Computed values

With HSE06, we obtain for BiSI (P-3m1) a theoretical Eg^dir of 2.07 eV. Experimentally, BiSI (Pnma) has a smallest direct gap of 1.63 eV (room-temperature photoluminescence peak).
With HSE06, we obtain for tetragonal thorium silicate (#141) a theoretical Eg^dir of 7.00 eV and a theoretical energy gap including spin-orbit interaction of 6.92 eV.
With HSE06, we obtain for tetragonal gadolinium molybdate (#113) a theoretical Eg^dir of 5.10 eV.
Calculations on Zn3WO6 (R-3) with HSE06 yield a theoretical Eg^dir of 4.08 eV and a theoretical energy gap including spin-orbit interaction of 3.85 eV.
With r2SCAN, we obtain for Li2SiSe2S (Cmc21) a theoretical Eg^dir of 2.94 eV.
Calculations on monoclinic Mo₂WV₂O₁₂ (#14) with HSE06 yield a theoretical Eg^dir of 2.57 eV and a theoretical energy gap including spin-orbit interaction of 2.57 eV.
Calculations on monoclinic Sb₄TeSe₅ (#12) with HSE06 yield a theoretical Eg^dir of 0.37 eV and a theoretical energy gap including spin-orbit interaction of 0.22 eV.
With HSE06, we obtain for triclinic InAs₃O₆ (#2) a theoretical Eg^dir of 4.40 eV, a theoretical energy gap including spin-orbit interaction of 4.36 eV, a density of 3.93 g cm⁻³ and a signed distance to the hull of all other phases (positive above) of 80 meV atom⁻¹.
Calculations on rhombohedral magnesium hafnate (#148) with HSE06 yield a theoretical Eg^dir of 6.81 eV, a density of 7.25 g cm⁻³ and a signed distance to the hull of all other phases (positive above) of 55 meV atom⁻¹.
Calculations on orthorhombic Zn₃As₂S₂ (#21) with r2SCAN+rVV10 yield a theoretical Eg^dir of 1.67 eV.
With HSE06, we obtain for rhombohedral Cd₂Sr₂P₂Se (#166) a theoretical Eg^dir of 1.86 eV.
Calculations on NiAs-type MgTe (P63/mmc) with HSE06 yield a theoretical Eg^dir of 2.82 eV and a theoretical energy gap including spin-orbit interaction of 1.25 eV. As measured, MgTe (F-43m) has a band gap of 3.6 eV. As measured, MgTe (zincblende, F-43m) has a band gap of 3.4 eV (direct, low temperature).
With HSE06, we obtain for VWMn2Fe2AlSi (P-4m2) a theoretical Eg^dir of 0.47 eV and a theoretical energy gap including spin-orbit interaction of 0.19 eV.
Calculations on tetragonal hafnium germanate (#141) with HSE06 yield a theoretical Eg^dir of 6.26 eV and a theoretical energy gap including spin-orbit interaction of 6.26 eV.
With HSE06, we obtain for CsYTe2 (P63/mmc) a theoretical Eg^dir of 2.79 eV and a theoretical energy gap including spin-orbit interaction of 1.69 eV.
With r2SCANh, we obtain for Rb31SrLaTi7O32 (P1) a theoretical Eg^dir of 2.92 eV, a density of 3.94 g cm⁻³ and a signed distance to the hull of all other phases (positive above) of 33 meV atom⁻¹.